First-principles data

yttrium oxide (Y2O3) (#60); DFT (PBEsol) (remark: without LO-TO splitting); highest Γ-point phonon frequency: 565 cm^-1; vs lab value: Y2O3 (Ia-3): highest zone-centre phonon 592 cm⁻¹ (powder, Raman)
gallium arsenate (GaAsO4) (#65), fixed AlAsO4 cell; DFT (PBEsol) (remark: without LO-TO splitting); highest Γ-point phonon frequency: 877 cm^-1
tungsten thiotetrachloride (WSCl4) (#2), at a pressure of 1.5 GPa; rVV10 (remark: without LO-TO splitting); highest Γ-point phonon frequency: 542 cm^-1
Zr2PtIrSi2 (Pmn21); DFT (PBEsol) (remark: without LO-TO splitting); highest Γ-point phonon frequency: 394 cm^-1
Zr2In2N (#166); DFT (PBEsol) (remark: without LO-TO splitting); highest Γ-point phonon frequency: 530 cm^-1
Ba3Lu4O9 (#155); DFT (r2SCAN) (remark: without LO-TO splitting); highest Γ-point phonon frequency: 690 cm^-1
NbSi2C3 (#186); MACE-MPA-0 (machine-learned potential) (remark: without LO-TO splitting); highest Γ-point phonon frequency: 703 cm^-1
WPtAu (I4mm); MACE-MPA-0 (machine-learned potential) (remark: without LO-TO splitting); highest Γ-point phonon frequency: 140 cm^-1
Ti4Fe (I4/m), -0.8% biaxial strain in the (001) plane; DFT (PBEsol) (remark: without LO-TO splitting); highest Γ-point phonon frequency: 289 cm^-1
BeZn2Te3 (Imm2); DFT (r2SCAN) (remark: without LO-TO splitting); highest Γ-point phonon frequency: 440 cm^-1
ferroelectric lithium tantalate, under biaxial strain of -0.8% in the (10-10) plane; DFT (r2SCAN) (remark: without LO-TO splitting); highest Γ-point phonon frequency: 924 cm^-1
rock-salt CaTe (Fm-3m), -3.6% biaxial strain in the (001) plane; DFT (PBEsol) (remark: without LO-TO splitting); highest Γ-point phonon frequency: 205 cm^-1
MoNiAl2 (#225), under biaxial strain of +1% in the (001) plane; EAM (force field) (remark: without LO-TO splitting); highest Γ-point phonon frequency: 246 cm^-1
alpha-boron; HSE12s (remark: without LO-TO splitting); highest Γ-point phonon frequency: 1225 cm^-1
NaBaBi (F-43m); PET-OMat-S (machine-learned potential) (remark: without LO-TO splitting); highest Γ-point phonon frequency: 115 cm^-1
Ba4SeTe3 (Pmmm), -0.8% biaxial strain in the (001) plane; r²SCAN+D4 (remark: without LO-TO splitting); highest Γ-point phonon frequency: 123 cm^-1